r2SCAN meta-GGA run on hexagonal WC [P-6m2], +3% biaxial strain in the (0001) plane finished: phonon-limited basal-plane resistivity at room temperature = 14.05 uOhm cm, ρph(300 K) along c = 22.53 uOhm cm, λ = 0.176, electron mean free path at room temperature = 18.87 nm; vs observed: unstrained WC (P-6m2): resistivity = 19.2 μΩ cm (printed as conductivity); unstrained WC (δ-WC, hexagonal, P-6m2): resistivity = 20 μΩ cm
DFT (PBEsol) run on CuAl4 [I4/m, no. 87] finished: phonon-limited basal-plane resistivity at room temperature = 5.418 uOhm cm, ρph(300 K) along c = 4.499 uOhm cm, λ = 0.457, electron mean free path at room temperature = 14.07 nm
r2SCAN meta-GGA run on TaAgCuAl [P4mm, no. 99] finished: phonon-limited basal-plane resistivity at room temperature = 9.437 uOhm cm, ρph(300 K) along c = 15.37 uOhm cm, electron mean free path at room temperature = 14.46 nm
DFT (PBEsol) run on IrO2 [P42/mnm], -2.4% biaxial strain in the (001) plane finished: phonon-limited basal-plane resistivity at room temperature = 6.349 uOhm cm, ρph(300 K) along c = 9.688 uOhm cm, λ = 0.152, electron mean free path at room temperature = 17.89 nm; vs observed: unstrained IrO2 (rutile, P42/mnm): resistivity = 28 μΩ cm (single crystal, in the basal plane, 300 K, resistivity), resistivity = 49 μΩ cm (single crystal, along c, 300 K, resistivity)
r2SCAN meta-GGA run on aluminium diboride [P6/mmm, no. 191] finished: phonon-limited basal-plane resistivity at room temperature = 4.215 uOhm cm, ρph(300 K) along c = 3.555 uOhm cm, λ = 0.477, electron mean free path at room temperature = 27.26 nm
r2SCAN meta-GGA run on TaRe2 [P-3m1, no. 164] finished: phonon-limited basal-plane resistivity at room temperature = 13.70 uOhm cm, ρph(300 K) along c = 16.48 uOhm cm, λ = 0.815, electron mean free path at room temperature = 4.716 nm
DFT (PBEsol) run on ScTiN2 [P4/mmm, no. 123], SL with (m, n) = (1, 1) (remark: doubtful) finished: phonon-limited basal-plane resistivity at room temperature = 18.65 uOhm cm, ρph(300 K) along c = 13.29 uOhm cm, λ = 0.494
DFT (PBEsol) run on ditantalum silicide [I4/mcm, no. 140], pressure: 16 GPa finished: phonon-limited basal-plane resistivity at room temperature = 39.94 uOhm cm, ρph(300 K) along c = 22.56 uOhm cm, electron mean free path at room temperature = 6.085 nm; vs observed: Ta2Si (C16, I4/mcm) at ambient pressure: resistivity = 124 μΩ cm; Ta2Si (I4/mcm) at ambient pressure: resistivity = 124 μΩ cm (293 K)